Simulation summary

[r2SCAN meta-GGA] ilmenite-type MgGeO3: wavenumber of the most intense Raman band in the region above 50 cm⁻¹ = 714 1/cm, differential Raman cross-section per unit volume of the most intense peak above 50 cm⁻¹ = 99.7 10⁻⁹ per cm and steradian, total Raman scattering efficiency above 50 cm⁻¹ (excluding LO modes) = 130.0 10⁻⁹ per cm and steradian, integrated intensity of the strongest Raman mode normalized to the total spectral area = 77 %, highest Γ-point phonon frequency without LO–TO splitting = 714 1/cm [experiment: highest zone-centre phonon 722 cm⁻¹ (powder, Raman and infrared spectroscopy)]
[r2SCAN+rVV10] NdTcB2O8 (space group P-1, No. 2) (remark: with a line 100% as strong at 917 cm⁻¹): wavenumber of the most intense Raman band in the region above 50 cm⁻¹ = 1007 1/cm